Calculated properties

Formula  Space group  Case  experiment  Method  Remark  Result
CoAg2Cu  Ama2, no. 40  under uniaxial strain of -1% in the [010] direction  -  GGA-PBEsol  -  mean atomic volume 13.9 Å³/atom
Sc2Se2Te  -  sheet  -  GGA-PBEsol  doubtful  VBM depth below vacuum 5.27 eV
Ge2SbInTe5  P3m1, no. 156  -  -  LDA  -  E_f -0.14 eV atom⁻¹
half-Heusler LuNiBi  F-43m  -0.5% biaxial strain in the (001) plane  -  MACE-MPA-0+D3(BJ) (machine-learned potential)  -  mean atomic volume 21.0 Å³/atom
stage-1 RbC8  -  under uniaxial strain of -1.2% in the [010] direction  RbC8 (Fddd): a = 4.926, b = 8.532, c = 22.471 Å (X-ray diffraction, on the paper's own axes)  r²SCAN  -  unit cell dimension a 4.966 angstrom; unit-cell edge length b 8.481 angstrom; lattice constant c 22.59 angstrom; theoretical density 2.536 g/cm3; mean nearest-neighbour distance 1.609 angstrom; minimum first-shell coordination distance d_min of Rb 3.157 angstrom
WC-type MoP  -  -1.5% equibiaxial strain in (0001)  -  r²SCAN  -  DOS near E_F (about ±0.2 eV) 0.342 states/eV per atom; mean carrier speed at the Fermi energy 6.848 10⁵ m/s; elastic strain energy 8.525 meV atom⁻¹; average of the two in-plane principal stresses (tension taken as positive) -6.410 GPa
In3GaP4  Amm2, no. 38  in the unit cell of In3GaAs4  -  GGA-PBEsol  -  mean nearest-neighbour distance 2.543 angstrom; average of the 4 shortest interatomic distances from the P site 2.592 angstrom
ZrTi2VSi4  Pmm2  at 8 GPa  -  GGA-PBEsol  -  unit cell dimension a 3.546 angstrom; unit-cell edge length b 7.249 angstrom; lattice constant c 4.413 angstrom; theoretical density 5.127 g/cm3; mean nearest-neighbour distance 2.527 angstrom; minimum first-shell coordination distance d_min of Zr 2.659 angstrom
WReS2Se2  P-6m2, no. 187  +1.5% equibiaxial strain in (0001)  -  r²SCAN+rVV10  -  mean atomic volume 19.3 Å³/atom
GeSi3  P3m1, no. 156  -1.5% equibiaxial strain in (0001)  -  GGA-PBE  -  lowest optical-branch frequency at the BZ center (negative for an imaginary mode) 86.24 cm^-1
W2MoS3Se3  -  sheet  -  GGA-PBEsol  doubtful  EA 3.60 eV
calcite-type FeCO3  -  (0001) in-plane biaxial strain of +1.6%, no out-of-plane cell relaxation  -  LAK  -  theoretical band gap 0.00 eV
PtNi3Al4  R3, no. 146  -  -  MACE-MPA-0 (machine-learned potential)  -  C44 79.53 GPa; Poisson's ratio (Voigt–Reuss–Hill average) 0.305; longitudinal sound velocity v_l (polycrystalline) 5.872 km/s; isotropic aggregate V_S 3.110 km/s; elastic-constant Debye temperature T_D 440.1 K
WSeTe  -  sheet, in-plane ε_xx = ε_yy = +3%  -  GGA-PBEsol  doubtful  EA 3.64 eV
Al4PAs3  Cm, no. 8  -2.25% equibiaxial strain in (001)  -  GGA-PBEsol  without LO-TO splitting  highest-frequency Γ mode without LO–TO splitting 420 cm^-1
MoW3S8  Imm2, no. 44  -  -  LDA  -  directionally averaged hole effective mass (harmonic mean) 0.619 m₀
NaCl-type ZrS  -  -  -  LDA  -  C44 31.98 GPa; Poisson's ratio (Voigt–Reuss–Hill average) 0.315; longitudinal sound velocity v_l (polycrystalline) 6.371 km/s; isotropic aggregate V_S 3.313 km/s; elastic-constant Debye temperature T_D 429.3 K
antiperovskite Sc3InN  Pm-3m  -  a = 4.45 Å (powder)  GGA-PBEsol  -  unit cell dimension a 4.420 angstrom; theoretical density 5.072 g/cm3; mean nearest-neighbour distance 2.393 angstrom
1T-HfSe2  P-3m1  -  band gap = 1.1 eV  GW (G0W0 from PBE)  -  theoretical band gap 0.85 eV
GeSi2N4  Imma, no. 74  -  -  GFN1-xTB (tight binding)  -  theoretical lowest direct bandgap 1.290 eV
LuAlO3  P63/mmc, no. 194  -  -  GGA-PBEsol  -  lowest optical-branch frequency at the BZ center (negative for an imaginary mode) 79.62 cm^-1
Ta3VO10  Pm, no. 6  -  -  GGA-PBE  -  theoretical band gap 1.39 eV
LaScO3  I4/mcm  -  LaScO3 (Pnma): band gap = 6.0 eV (onset of optical conductivity)  GGA-PBEsol  -  theoretical lowest direct bandgap 3.236 eV
rock-salt PbTe  -  -  volume = 29.18 Å³/atom (diffraction)  r²SCAN+rVV10  -  mean atomic volume 34.3 Å³/atom